Simulation summary

| compound | symmetry | case | functional | remark | result | measured |
|---|---|---|---|---|---|---|
| lithium scandium lead oxide LiScPb2O6 | R3, rhombohedral | - | r2SCAN | - | static dielectric constant κ 18 | - |
| intermetallic Ru2Ni | P-3m1, trigonal | ε_biax = +2.4% in the (0001) plane | PBEsol | - | resistivity ρ at 300 K 20 μΩ-cm | - |
| In2AlGaTe4 | P1 | - | WC | doubtful: it includes the strain energy of another functional's geometry | formation energy per atom -0.3 eV/atom | - |
| intermetallic Pt2RhZn | Pmm2, orthorhombic | - | HSE12 | - | DOS near E_F (about ±0.2 eV) 0.556 states/eV per atom; ⟨v_F⟩ 4.919 10⁵ m/s | - |
| beryllium cadmium selenide BeCdSe2 | Cm, monoclinic | - | PET-OMat-S (machine-learned potential) | - | formation energy per atom -0.7 eV/atom | - |
| vanadium(V) oxide arsenate | P4/nmm, tetragonal | - | PBEsol+U+D3(BJ)-ATM | without LO-TO splitting | highest Γ-point phonon frequency 1011 1/cm | - |
| wurtzite gallium monoarsenide | P6_3mc, hexagonal | - | Tersoff (force field) | without LO-TO splitting | highest Γ-point phonon frequency 349 1/cm | GaAs (P63mc): highest zone-centre phonon 267 cm⁻¹ (nanostructure, Raman scattering at room temperature) |
| intermetallic TaMoW2 | Fm-3m, cubic | - | HSE06 | - | ⟨v_F⟩ 9.478 10⁵ m/s; G_VRH 123.7 GPa; Young's modulus E in the Hill approximation 324.3 GPa; C11 499.7 GPa; C12 179.3 GPa; C44 104.0 GPa | - |
| sodium silver fluoride NaAgF2 | C2/m, monoclinic | - | HSE06 | - | computed energy gap 3.6 eV | - |
| intermetallic SrPd4In | F-43m, cubic | - | PET-OMat-S (machine-learned potential) | - | aggregate compressional wave velocity V_P 3.900 km s⁻¹; transverse acoustic velocity v_T in polycrystalline form 1.827 km s⁻¹; Debye temperature (elastic) 228.0 K | - |
| intermetallic Sr8RuIr3 | Pm-3m, cubic | uniaxial [111] strain of +2% | PBEsol | - | volume 30 Å^3/atom | - |
| HfTiC2 | Pmmn | - | PBEsol | - | volume 11 Å^3/atom | - |
| intermetallic Ti2CuAl3 | R-3m, rhombohedral | ε_biax = +1.5% in the (11-20) plane | r2SCAN | without LO-TO splitting | highest Γ-point phonon frequency 524 1/cm | - |
| FrCdICl2 | P4/mmm | - | LAK | - | hole conductivity effective mass (directional harmonic mean) 1.074 mₑ | - |
| AsHg3P3Sb2 | Cm, monoclinic | - | rVV10 | - | volume 28 Å^3/atom | - |
| alpha-silver gallate | R-3m, rhombohedral | - | PET-OMAD-S+D3(BJ) (machine-learned potential) | - | volume 12 Å^3/atom | AgGaO2 (Pna21): volume 13.59 Å³/atom (293 K, diffraction) |
| Cd2SSe | I-42d, tetragonal | - | r2SCAN | - | minimum optical phonon frequency ω_min at the Γ point (imaginary modes negative) 46.43 1/cm; lattice thermal conductivity (κ_xx + κ_yy + κ_zz)/3 at 300 K 8.557 W/(m K); basal-plane (⊥ c) lattice thermal conductivity at T = 300 K 8.319 W/(m K); lattice thermal conductivity in the c direction at 300 K 9.033 W/(m K); orientation-averaged phonon thermal conductivity at 300 K for isotopically pure material 8.844 W/(m K) | - |
| actinium copper fluoride AcCuF6 | C2/m, monoclinic | pressurized to 2.5 GPa | HSE06 | - | maximum distance from Ac to its first-shell neighbors 2.687 angstrom; relative volume variation -2.300 % | - |
| AlSbTeZn | R3m, rhombohedral | - | PBEsol | doubtful | mean clamped-ion dielectric constant 10.51; lattice thermal conductivity (κ_xx + κ_yy + κ_zz)/3 at 300 K 14.50 W/(m K); basal-plane (⊥ c) lattice thermal conductivity at T = 300 K 14.71 W/(m K); lattice thermal conductivity in the c direction at 300 K 14.07 W/(m K); orientation-averaged phonon thermal conductivity at 300 K for isotopically pure material 14.90 W/(m K); n_∞ (orientational average) 3.241 | - |
| hafnium zirconium tantalum germanide HfZrTa2Ge2 | I4mm, tetragonal | - | PBEsol | without LO-TO splitting | highest Γ-point phonon frequency 243 1/cm | - |
| ilmenite-type zinc tin trioxide | - | ε_biax = -3% in the (0001) plane | r2SCAN | - | ΔE vs. the undeformed cell 25.09 meV atom⁻¹; mean in-plane stress (negative in compression) -11.99 GPa | - |
| ditantalum carbide | R-3m, rhombohedral | - | HSE06 | - | volume 14 Å^3/atom | Ta2C (P-3m1): volume 13.77 Å³/atom (293 K, diffraction) |
| intermetallic Al2Pd3Zn | P4/mmm, tetragonal | in the unit cell of Mg2Pd3Zn | r2SCAN | - | computed energy gap 0.0 eV | - |
| MgBi2O6 | P-31m | - | MS-PBEl | - | volume 13 Å^3/atom | - |